Simulation summary

At the r2SCAN meta-GGA level, MnCo6Al5 (space group P-3m1, trigonal) (remark: the magnetic order is undecided) shows a largest atomic moment of 3.22 μB, a magnetisation of 0.00 T, a size of the spin polarisation at Fermi level of 0.00 % and a lead of parallel spins over the best other order of -3 meV per magnetic atom. According to the study of doping limits (r²SCAN, against HSE06's band edges), Tm3Ag3Sb4 (space group I-43d, cubic) has a n-type doping limit below the conduction-band bottom of 0.42 eV and a p-type doping limit above the valence-band top of -0.24 eV. At the HSE06 hybrid DFT level, chalcopyrite TlCuTe2 shows a magnetic moment of 0.00 μB per atom. At the r²SCAN+U level, Mn6Au(P3O10)(P2O7)2 (space group P2_1/m, monoclinic) shows a volume of 12.3 Å³ per atom. At the r2SCAN meta-GGA level, CuZn3 (space group P3m1, trigonal) shows a bulk modulus of 112 GPa. According to HSE06 hybrid DFT, Ba4ZrTi3O12 (space group R3m, rhombohedral) has a volume of 13.4 Å³ per atom. At the r²SCAN+rVV10 level, SrTh2As3 (space group Immm, orthorhombic) shows a formation energy of -1.60 eV per atom. At the r²SCAN+rVV10 level, cadmium(II) iodide (space group I-42d, tetragonal) shows a formation energy of -0.68 eV per atom. When CdI2 (CdI2 type, P-3m1) is measured, the formation enthalpy is -48 kcal/mol, or -0.694 eV/atom (298 K). According to r2SCAN meta-GGA, Ni2Pd (space group I4/mmm, tetragonal) has a volume of 12.1 Å³ per atom. According to r²SCAN+U, a neutral O vacancy defect in Zn2MnTa2O8 (space group C2/c, monoclinic) has a change of the net moment by a vacancy of 0.00 μB. According to r2SCAN meta-GGA, Al5Ge (space group Cmmm, orthorhombic) has a formation energy of 0.10 eV per atom. At the DD-RSH-CAM with spin-orbit coupling level, grumiplucite (Bi2HgS4) (space group C2/m) shows a computed band gap of 1.43 eV. When it is measured, the band gap is 1.41 eV (powder, diffuse reflectance).